First-principles data

According to DFT (PBE), a neutral vacancy on the Ti sublattice (VTi) in TiSiC2 [R3m] (supercell of 28 atoms) has a calculated widest DOS gap near the Fermi level EF of 0.351 eV and a calculated highest occupied to lowest unoccupied eigenvalue gap of 0.000 eV.
According to RPBE, a Ga substitutional on Sn (GaSn) in SnSi4C5 [P3m1] (substituted fraction x = 1/4) has a calculated widest DOS gap near the Fermi level EF of 0.960 eV and a calculated highest occupied to lowest unoccupied eigenvalue gap of 0.000 eV.
Experiment gives ZrTiO4 (alloy, Pbcn) a band gap of 3.65 eV (diffuse reflectance at room temperature). At the DFT-LDA level, ZrTiO4 [Pc] shows a calculated widest DOS gap near the Fermi level EF of 2.821 eV and a calculated highest occupied to lowest unoccupied eigenvalue gap of 2.821 eV.
According to HSE06@PBE, Sr3CdF8 [Pm-3m] has a calculated widest DOS gap near the Fermi level EF of 6.830 eV and a calculated highest occupied to lowest unoccupied eigenvalue gap of 6.830 eV.
According to PBEsol+D3(BJ), a neutral Zn vacancy in ZnAl2O4 spinel [Fd-3m] (28-atom cell) has a calculated widest DOS gap near the Fermi level EF of 3.856 eV and a calculated highest occupied to lowest unoccupied eigenvalue gap of 0.000 eV.
As measured, MgZn2O3 (alloy, P63mc) has a band gap of 3.99 eV (film, optical transmission). According to DFT (PBEsol), In substituting for Zn (site 1 of 4) in MgZn2O3 [Cm] (12.5% In) has a calculated widest DOS gap near the Fermi level EF of 1.032 eV and a calculated highest occupied to lowest unoccupied eigenvalue gap of 0.000 eV.
At the DFT-LDA level, a neutral vacancy on the N sublattice (VN) (site 2 of 6) in In2GaN3 [P3m1] (supercell of 36 atoms) shows a calculated widest DOS gap near the Fermi level EF of 0.715 eV and a calculated highest occupied to lowest unoccupied eigenvalue gap of 0.000 eV.
At the PBE0 level, an Al substitutional on C (AlC) (site 2 of 2) in SnC3O8 [C2] (substituted fraction x = 1/6) shows a calculated widest DOS gap near the Fermi level EF of 3.559 eV, a calculated highest occupied to lowest unoccupied eigenvalue gap of 1.363 eV, a net μ_spin per cell of 1 μB and a maximum local spin moment of 0.307 μB.